crystal  symmetry  case  theory  remark  result  measured
Mg3Hg2SeTe4  R3m  -1% biaxial strain in the (0001) plane  DFT (r2SCAN)  -  average electron effective mass 0.09 m0  -
InGaZnO4 (IGZO)  R3m, no. 160  -  hybrid DFT (HSE06)  -  computed minimum direct energy gap 2.959 eV  InGaZnO4 (R-3m): band gap = 3.27 eV (powder, optical gap)
Sn4Pb  P-3m1, no. 164  -  PBEsol+D3  -  electronic density of states near the Fermi level (within about 0.2 eV) 0.514 states/eV per atom  -
CdHgZn6Te8  Cm, no. 8  uniaxial strain ε = +3% along [010]  DFT (r2SCAN)  -  reciprocal of the direction-averaged inverse hole effective mass 0.272 m0; strain-induced change in total energy 4.436 meV atom⁻¹; uniaxial stress σ (positive in tension) 1.578 GPa  -
GdCuSTe  R-3m  -  hybrid DFT (HSE06)  -  computed energy gap 1.71 eV  -
Cs4CdSc2Cl12  R-3m  -  rSCAN  doubtful: it includes the strain energy of another functional's geometry  formation enthalpy -2.26 eV atom⁻¹  -
YTaO4  Cmc21  +3% uniaxial strain along [001]  DD-r2SCANH  -  computed energy gap 5.78 eV  unstrained YTaO4 (phase not stated): optical gap = 5.0 eV (luminescence excitation spectrum)
La3CuZrS7  P63  +2.4% biaxial strain in the (10-10) plane, other dimensions held  DFT (r2SCAN)  -  reciprocal of the direction-averaged inverse hole effective mass 1.853 m0; strain-induced change in total energy 10.01 meV atom⁻¹; average in-plane normal stress (+ tensile, − compressive) 2.673 GPa  -